Calculated properties

PET-OMat-S (machine-learned potential) predicts that SrVAs2 [I4/mmm] (remark: without LO-TO splitting) has a top zone-centre optical mode of 294 cm⁻¹. DFT (PBE) gives Al2CS [R3m] (-1% uniaxial strain along [1-100]) (remark: without LO-TO splitting) a top zone-centre optical mode of 720 cm⁻¹. rigid-ion Morse (force field) predicts that Sr2ZrTiO6 [Amm2] (remark: doubtful; without LO-TO splitting) has a top zone-centre optical mode of 963 cm⁻¹. SevenNet-0 (machine-learned potential) predicts that YAlN2 [P3m1] (remark: without LO-TO splitting) has a top zone-centre optical mode of 667 cm⁻¹. SevenNet-0 (machine-learned potential) gives Sr3BaHF7 [Amm2] (remark: without LO-TO splitting) a top zone-centre optical mode of 817 cm⁻¹. SevenNet-l3i5 (machine-learned potential) gives Cd2Zn2SSe3 [Pm] (remark: without LO-TO splitting) a top zone-centre optical mode of 270 cm⁻¹. Measurements on unstrained TiO2 (P42/mnm) find a highest zone-centre phonon of 828 cm⁻¹ (300 K, polarised Raman). GFN1-xTB (tight binding) gives rutile TiO2 [P42/mnm] (+1.5% biaxial strain in the (001) plane, other dimensions held) (remark: without LO-TO splitting) a top zone-centre optical mode of 633 cm⁻¹. r2SCAN meta-GGA predicts that LiZnPS4 [I-4] (at 2 GPa) (remark: without LO-TO splitting) has a top zone-centre optical mode of 561 cm⁻¹. DFT (PBE) predicts that HfGeO4 [P-4m2] (remark: without LO-TO splitting) has a top zone-centre optical mode of 717 cm⁻¹. DFT (PBEsol) predicts that ordered AlAs0.5Sb0.5 [P3m1] (+2% isotropic strain within the (0001) plane) (remark: without LO-TO splitting) has a top zone-centre optical mode of 346 cm⁻¹. Measurements on GaInP2 (alloy, F-43m) at ambient pressure find a highest zone-centre phonon of 372 cm⁻¹ (infrared transmission). r2SCAN meta-GGA predicts that CuAu-ordered GaInP2 [P-4m2] (at 1.5 GPa) (remark: without LO-TO splitting) has a top zone-centre optical mode of 353 cm⁻¹. PET-OMAD-S (machine-learned potential) gives Cd2Zn2Se3Te [Pm] (remark: without LO-TO splitting) a top zone-centre optical mode of 207 cm⁻¹.